compound & symmetry & case & lab value & method & remark & result \\
\hline
CuGaAl & P4/nmm, No. 129 & - & - & DFT (r2SCAN) & - & lattice constant a 4.074 Å; lattice constant c 5.679 Å; density 5.646 g/cm³; mean distance to the nearest neighbour 2.480 Å; shortest distance between two atoms 2.474 Å \\
FeZnSnO$_{4}$ & Imma, No. 74 & - & - & hybrid DFT (HSE06) & - & density of states within about 0.4 eV of the Fermi level 0.040 states/eV per atom; spin polarisation near the Fermi level -97.47 %; largest spin moment on one atom 3.585 μB \\
Ca2PtAu & Amm2 & Ni substituting for Pt, 1 in 6 & - & DFT (PBEsol) & - & density of states within about 0.4 eV of the Fermi level 0.401 states/eV per atom \\
Mg2GeO4 & Fddd & (001) surface, 13.5 Å film & - & DFT (r2SCAN) & - & ionization energy 7.0 eV \\
AgF & P6$_{3}$/mmc, No. 194 & - & AgF (Fm-3m): smallest direct gap = 4.63 eV (single crystal, direct transition at zone centre) & hybrid DFT (HSE06) & - & calculated smallest direct gap 2.077 eV \\
La$_{5}$InSc$_{2}$O$_{12}$ & P1, No. 1 & - & - & DFT (PBEsol) & - & formation energy -3.3 eV/atom \\
V$_{5}$S$_{8}$ & C2/m, No. 12 & - & ordered moment = 1.5 μB (for V, neutron diffraction) & SCAN+rVV10 & - & largest spin moment on one atom 1.950 μB \\
Rh2In2Sn & P-3m1 & - & - & PET-OMAD-S (machine-learned potential) & - & formation energy -0.4 eV/atom \\
LaYNi$_{2}$Ge$_{4}$ & C2, No. 5 & $\mathrm{Sb_{Ge}}$ defect (site 1 of 4), substituted fraction x = 1/16 & - & DFT (LDA) & - & density of states within about 0.4 eV of the Fermi level 0.432 states/eV per atom \\
Cd2Al8As7PS2 & Pm & - & - & PBEsol+D3(BJ) & doubtful: it includes the strain energy of another functional's geometry & formation energy -0.4 eV/atom \\
TiTa$_{8}$ & I4/mmm, No. 139 & (110)-oriented surface, film thickness 13.9 Å & - & hybrid DFT (HSE06) & doubtful: it includes the strain energy of another functional's geometry & surface energy 2.6 J/m2 \\
RuCoAl & Cmcm, No. 63 & - & - & PET-OMat-S (machine-learned potential) & - & bulk modulus 182 GPa \\
Sn$_{6}$SSe$_{5}$ & C2/m, No. 12 & (010)-oriented surface, film thickness 6.3 Å & - & DFT (r2SCAN) & - & surface energy 0.5 J/m2 \\
InAl2BN4 & P-42m & neutral Al vacancy, 64-atom cell, from the pure elements & - & DFT (LDA) & doubtful: it includes the strain energy of another functional's geometry & formation energy 7.7 eV \\
VPd$_{4}$Ni$_{3}$Ge$_{4}$ & P-4m2, No. 115 & $\mathrm{Al_{Ni}}$ defect (site 3 of 3), substituted fraction x = 1/12 & - & MACE-MPA-0 (machine-learned potential) & - & substitution energy 0.3 eV \\
Y$_{3}$Rh$_{2}$AgIn$_{3}$ & P31m, No. 157 & $\mathrm{V_{In}}^{0}$ defect, 27-site supercell & - & DFT (PBEsol) & - & density of states within about 0.4 eV of the Fermi level 0.605 states/eV per atom \\
Sc$_{3}$TiFe$_{8}$ & R3m, No. 160 & $\mathrm{V_{Sc}}^{0}$ defect (next to 12 Fe, 1 Sc and 3 Ti), 36-site supercell & - & r2SCAN+rVV10 & doubtful & density of states within about 0.4 eV of the Fermi level 0.711 states/eV per atom; spin polarisation near the Fermi level -42.09 %; net spin moment of the cell 42.44 μB; largest spin moment on one atom 2.555 μB \\
D019 MoCo$_{3}$ & - & $\mathrm{Ni_{Mo}}$ defect, substituted fraction x = 1/6 & - & DFT (PBEsol) & doubtful: the average over energy may be far from the value at the Fermi level itself, and can even change the other way & density of states within about 0.4 eV of the Fermi level 1.062 states/eV per atom \\
TiCoNi2Si2 & P21/m & - & - & hybrid DFT (HSE06) & - & density of states within about 0.4 eV of the Fermi level 0.401 states/eV per atom \\
Pb$_{3}$SeTe$_{2}$ & C2/c, No. 15 & (010)-oriented surface, film thickness 20.2 Å & - & DFT (PBEsol) & - & electron affinity 4.2 eV \\
TaNbSn & I4mm, No. 107 & (100)-oriented surface, film thickness 12.3 Å & - & DFT (r2SCAN) & - & work function 3.9 eV \\
α-TeVO$_{4}$ & P2$_{1}$/c, No. 14 & $\mathrm{In_{V}}$ defect, substituted fraction x = 1/8 & - & hybrid DFT (HSE06) & - & substitution energy 4.1 eV \\
PdBiAs & P2$_{1}$3, No. 198 & (001)-oriented surface, film thickness 12.7 Å & - & SCAN+rVV10 & - & density of states within about 0.2 eV of the Fermi level 0.372 states/eV per atom \\
Zn3Cd3SnGe5As12 & P1 & - & - & MACE-MPA-0 (machine-learned potential) & - & bulk modulus 57 GPa \\